compound	symmetry	system	functional	remark	result	expt.
CsBrF6	R-3	(21-31) surface	r2SCAN+rVV10	-	surface formation energy 0.2 J m-2	-
MgFeC2	Amm2	-	PBEsol	the magnetic order is undecided	maximum local magnetic moment 0.85 Bohr magnetons; volume magnetization μ0M 0.00 T; magnitude of the spin polarization at the Fermi level 0.00 %; energy of the lowest non-ferromagnetic order relative to the ferromagnetic state -4 meV per magnetic atom	-
PuBr3-type DyCl3	-	-	r2SCAN+rVV10	-	formation energy from the elements -2.7 eV per atom	formation enthalpy = -977 kJ/mol (γ, PuBr3 type, 298 K)
SnP2Se6	R3	-	r2SCAN+rVV10	-	κL along a at 300 K (BTE, r2SCAN) 2.89 W/(m K); κph(300 K) parallel to b from the Peierls–Boltzmann equation at the r²SCAN level 2.89 W/(m K); lattice contribution to the c-axis thermal conductivity at 300 K from Boltzmann transport theory at the r2SCAN level 0.80 W/(m K); phonon MFP at 50% of cumulative κL at 300 K from the Boltzmann transport equation with r2SCAN 46.7 nm; isotopically pure average lattice thermal conductivity at 300 K (r2SCAN, BTE) 2.23 W/(m K); fractional four-phonon contribution to the inverse lifetime of heat-carrying phonons at 300 K from Boltzmann transport theory at the r2SCAN level 6.7 %	-
Al8BiAs7	F-43m	-	r2SCAN	-	bulk modulus B 70 GPa	-
Mg3ZnS4	P-43m	-	HSE06	-	phonon thermal conductivity in the direction of highest conductivity at 300 K from HSE06 Boltzmann transport calculations 17.81 W/(m K)	-
MgZn3Te4	I-42m	temperature: 300, bands: hse06, carriers: electrons, doping: 18	r2SCAN's bands fitted to HSE06's (with spin-orbit coupling)	-	input bandgap (HSE06+SOC) 2.11 eV	-
BiGa2S4	P4/nnc	-	derived from AMSET without the carriers' screening of phonons (r2SCAN's bands fitted to HSE06's, with spin-orbit coupling), and from the phonons' Boltzmann equation (r2SCAN+rVV10)	-	dimensionless figure of merit at 600 K, optimised over electron concentration, with the phonon thermal conductivity scaled from 300 K 0.0307	-
Ti2Pt3	Cmcm	-	r2SCAN	-	formation energy from the elements -1.0 eV per atom	-
Ba3DyRuIrO9	P6_3mc	-	r2SCAN	-	density 7.71 g/cm3; E_compound − E_competing phases 2 meV atom⁻¹	-
triclinic CuWO4	P-1	-	r2SCAN+U	-	density 7.73 g/cm3; E_compound − E_competing phases -7 meV atom⁻¹	density = 7.5 g/cm³ (298 K)
UHf4N6	Cmcm	-	r2SCAN+rVV10	-	density 12.70 g/cm3; E_compound − E_competing phases 14 meV atom⁻¹; atomisation energy per atom 7.54 eV per atom; DOS at EF 0.28 per eV per atom	-
Sr7Mo4O19	C2/m	-	a calculation of effective masses (r2SCAN on HSE06's structure, without spin-orbit coupling)	-	abs(Ec↑ − Ec↓) 0.00 eV; energy separation to the next conduction band at the CBM 0.06 eV; minimum VB1–VB2 splitting over states near the VBM 0.00 eV; effective hole mass mh* along the direction of smallest mass 7.42 m_e; effective hole mass mh* along the direction of largest mass 15.92 m_e; energy separation between the VBM and the opposite-spin valence band edge 0.00 eV	-
Ca3AsP2	P-62m	(11-22) surface plane	r2SCAN+rVV10	-	surface formation energy 1.0 J m-2	-
Lu3BO6	Cmc21	(110) surface	r2SCAN	-	surface formation energy 1.5 J m-2	-
BaCaPb	Pnma	-	HSE06+D3	-	calculated E_gap 0.5 eV	-
Sc7Co2Te2	Imm2	-	r2SCAN	-	maximum local magnetic moment 0.31 Bohr magnetons; volume magnetization μ0M 0.00 T; magnitude of the spin polarization at the Fermi level 0.00 %; energy of the lowest non-ferromagnetic order relative to the ferromagnetic state -8 meV per magnetic atom	-
Ta6Co7 mu phase	-	-	r2SCAN+rVV10	-	a-axis plasma frequency 1.77 eV; Drude plasma frequency for E ∥ b 1.77 eV; Drude plasma frequency for E ∥ c 1.28 eV; largest principal plasma frequency 1.77 eV	-
Cr2MoO6	P4_2/mnm	-	r2SCAN+U	-	net spin moment 0.0 μB/atom	-
La5Se7	C2/m	-	r2SCAN	-	calculated E_gap 0.0 eV	-
BaSi2-type SrGe2	-	-	r2SCAN	-	calculated Eg (direct) 0.86 eV	-
BaAgIn2Sn	I4mm	-	r2SCAN	-	shear modulus 23 GPa; modulus of elasticity in tension 60 GPa	-
Hg3Te2Br2	I2_13	-	r2SCAN+rVV10	-	average volume per atom 31 Å3/atom	volume = 31.01 Å³/atom (diffraction)
Cu2O	Pn-3m	temperature: 300	Boltzmann equation in the hybrid HSE06	-	direction-averaged lattice thermal conductivity κ_lat at 300 K from the HSE06 phonon BTE 8.06 W/(m K); lowest directional lattice thermal conductivity at 300 K from the Boltzmann transport equation with HSE06 8.06 W/(m K); κL anisotropy (max/min) at 300 K from the HSE06 phonon BTE 1.00; mean relative phonon linewidth at 300 K (BTE, HSE06) 1.24 %; ratio of coherences' conductivity κC to total lattice thermal conductivity at 300 K (Boltzmann equation, HSE06) 1.98 %	thermal conductivity = 5.58 W/(m K) (cuprite, 299 K)
Sr2SbH	P4/nmm	(0 0 1) surface plane	r2SCAN+rVV10	-	surface formation energy 0.5 J m-2	-
Sr6N3I2Br	P-3m1	-	DD-RSH-CAM with spin-orbit coupling	-	calculated E_gap 3.4 eV	-
ScIrO4	P2/c	-	r2SCAN	-	bulk modulus B 194 GPa	-
Hf6Os7Al16	Fm-3m	-	r2SCAN	-	density 10.21 g/cm3; E_compound − E_competing phases 45 meV atom⁻¹; atomisation energy per atom 5.85 eV per atom; DOS at EF 0.53 per eV per atom	-
sulvanite-type Cu3VTe4	P-43m	-	Boltzmann equation in r2SCAN	-	ratio of coherence conductivity κc to total lattice thermal conductivity κL at 300 K (BTE with the r2SCAN functional) 0.79 %; lattice thermal conductivity anisotropy ratio κ_max/κ_min at 300 K (BTE, r2SCAN) 1.00; r2SCAN BTE phonon thermal conductivity κph in the direction of poorest heat conduction at 300 K 6.33 W/(m K); average phonon broadening relative to mode frequency at 300 K from the BTE with the r2SCAN functional 0.80 %; κl,avg at T = 300 K (r²SCAN) 6.33 W/(m K)	-
NaNb3O6	Immm	-	r2SCAN+rVV10	-	density 5.58 g/cm3; atomisation energy per atom 6.59 eV per atom	-
CrTaO4	I41md	-	r2SCAN+rVV10, with HSE06's ε∞	-	largest squared coupling factor of the longitudinal thickness mode 0.2 %; maximum longitudinal piezoelectric voltage coefficient 7.0 mV m/N; (e31,f²/ε)_max 0.8 GPa; maximum thickness-shear electromechanical coupling coefficient k² 0.6 %	-
Fe7Pt6	R-3m	-	r2SCAN	-	average volume per atom 14 Å3/atom	-